Calculations on orthorhombic GaS2SbSe in Cmc2_1, no. 36 with DD-r²SCANH with spin-orbit coupling yield an E_g^dir − E_g (DD-r2SCANH) of 0.04 eV.
Calculations on hexagonal BeLiP in P6_3mc, no. 186 with r²SCAN+rVV10 yield a calculated E_g^dir of 2.16 eV.
Calculations on Pb7Sb2F20 in P-1 with HSE06 yield a calculated E_g^dir of 5.66 eV and a calculated E_g^SOC of 5.23 eV.
With r²SCAN, we obtain for the (113) surface plane of tetragonal Ru4Sc3Sn in P4/mmm, no. 123 a specific surface energy of 2.0 J m-2.
Calculations on the (11-2) surface plane of monoclinic KS2Sb in C2/c, no. 15 with r²SCAN+rVV10 yield a specific surface energy of 0.3 J m-2.
Calculations on SiP in C2/m with r²SCAN yield a cell volume per atom of 21 A^3/atom. In the lab, SiP (Cmc21) shows a volume of 20.64 Å³/atom (293 K, diffraction).
With r²SCAN, we obtain for orthorhombic Si2W in Cccm, no. 66 an E_form of -0.3 eV per atom. In the lab, Si2W (MoSi2-type, C11b, I4/mmm) shows a formation enthalpy of -92 kJ/mol (298 K).
Calculations on tetragonal O7Sc2Si2 in P4_32_12, no. 96 (gap: G0W0) with G0W0 from r²SCAN yield a calculated smallest direct gap from G₀W₀, neglecting the electron–hole interaction of 7.87 eV.
Calculations on Ba2Be2TiO6 in R-3m with r²SCAN yield an E_form of -3.1 eV per atom.
Calculations on monoclinic AlBO3 in C2/c, no. 15 with r²SCAN+U yield a magnetic moment of 0.0 μ_B/atom.
Calculations on tetragonal AsGe2O6 in P4_2/mnm, no. 136 with r²SCAN yield a mass density of 5.93 g cm⁻³, a decomposition energy ΔE_d (compound minus competing phases) of 174 meV per atom, a cohesive energy of 4.53 eV per atom and a density of states at the Fermi level of 0.20 per eV per atom.
Calculations on tetragonal Cu2GeMgTe4 in I-42m, no. 121 with HSE06 yield a cell volume per atom of 29 A^3/atom.
Calculations on cubic Ag4Hf3S8 in P4_332, no. 212 with r²SCAN yield an E_form of -1.1 eV per atom.
Calculations on ZrO(O2) in P21/m with an independent-particle absorption spectrum (r²SCAN, shifted to G0W0's gap) yield a calculated absorption onset relative to the band gap of 0.22 eV, a double refraction for 230 nm light of 0.251 and a refractive index at 230 nm of 2.12.
With r²SCAN, we obtain for cubic AsSb in P2_13, no. 198 a mass density of 5.56 g cm⁻³, a decomposition energy ΔE_d (compound minus competing phases) of 33 meV per atom and a cohesive energy of 2.68 eV per atom. In the lab, AsSb (allemontite, R-3m) shows a density of 6 g/cm³.
Calculations on Hf2(CN2)F6 in P42/mcm with r²SCANh yield a magnetic moment of 0.0 μ_B/atom.
Calculations on tetragonal As4Cd4Si in P-42_1c, no. 114 (temperature: 300) with Boltzmann equation in r²SCAN+rVV10 yield an average lattice thermal conductivity at 300 K from the Boltzmann transport equation with r2SCAN of 0.57 W m⁻¹ K⁻¹, a lattice thermal conductivity along the least conductive direction at 300 K (BTE, r2SCAN) of 0.51 W m⁻¹ K⁻¹, a ratio of maximum to minimum directional lattice thermal conductivity at 300 K from the Boltzmann transport equation with the r2SCAN functional of 1.18, an average frequency-normalised phonon broadening at 300 K from r2SCAN including dispersion interactions of 7.8 % and a proportion of κ_lat due to interband phonon tunnelling at 300 K (r2SCAN with vdW interactions) of 47 %.
Calculations on orthorhombic O4SnTi in Pca2_1, no. 29 with r²SCAN yield a mass density of 5.46 g cm⁻³ and a cohesive energy of 5.76 eV per atom.
Calculations on MgSb2O6 in P42/mnm (temperature: 300) with HSE06 yield a HSE06 κ_ph(300 K) along the crystallographic c axis from the Peierls–Boltzmann equation of 32.20 W m⁻¹ K⁻¹.
Calculations on rhombohedral AlS3Si in R-3, no. 148 with MPB, on r²SCAN with the gap of HSE06 yield a min. wavelength for anomalous dispersion (negative β_2) in a waveguide of 609 nm.
Calculations on tetragonal Al4CuGaSe8 in P-42m, no. 111 with r²SCAN yield a modulus of rigidity (G) of 27 GPa and an E-modulus of 67 GPa.
Calculations on cubic BrGa3Na4O12Si3 in P-43n, no. 218 with r²SCAN yield a mass density of 2.99 g cm⁻³, a decomposition energy ΔE_d (compound minus competing phases) of -13 meV per atom and a cohesive energy of 5.18 eV per atom.
With HSE06, we obtain for orthorhombic Se2TeTh in Cmcm, no. 63 a calculated E_gap of 0.0 eV.
Calculations on CsAg3Hg2SnAs4Se12 in P-42c with r²SCAN+rVV10 yield a calculated E_gap of 1.3 eV.